r2SCAN meta-GGA gives rhombohedral Y₆Sc₁₃Pt₄₅ in R3m, no. 160 an average volume per atom of 16.7 Å³ per atom.
r2SCAN+rVV10 predicts that orthorhombic ZnGaSbTe in Pmm2, no. 25 has an average volume per atom of 28.5 Å³ per atom.
r2SCAN meta-GGA predicts that orthorhombic YIrB₂ in Amm2, no. 38 has an average volume per atom of 14.9 Å³ per atom.
r2SCAN meta-GGA gives monoclinic HfSiS₄ in C2/m, no. 12 an average volume per atom of 23.9 Å³ per atom.
r2SCAN meta-GGA predicts that trigonal Y₈Ga₁₅Sb in P3m1, no. 156 has an average volume per atom of 21.2 Å³ per atom.
r2SCAN meta-GGA predicts that orthorhombic Ti₄ZnN₂ in Cmcm, no. 63 has an average volume per atom of 12.3 Å³ per atom.
r2SCAN meta-GGA gives cubic perovskite EuTiO₃ an average volume per atom of 11.9 Å³ per atom. In experiments on EuTiO3 (Pm-3m), the volume is 11.91 Å³/atom (diffraction).
r2SCAN meta-GGA gives rhombohedral La₃Hf₄N₈ in R3̄m, no. 166 an average volume per atom of 14.8 Å³ per atom.
r2SCAN+rVV10 gives orthorhombic Ac₃TaO₇ in Cmcm, no. 63 an average volume per atom of 16.4 Å³ per atom.
r2SCAN meta-GGA predicts that tetragonal Li₂MgSiTe₄ in I4̄, no. 82 has an average volume per atom of 30.9 Å³ per atom.
r2SCAN meta-GGA predicts that monoclinic Mg₄ZrN₄ in P2/c, no. 13 has an average volume per atom of 13.0 Å³ per atom.
r2SCAN+rVV10 predicts that hexagonal LiNiSn in P6₃/mmc, no. 194 has an average volume per atom of 15.0 Å³ per atom.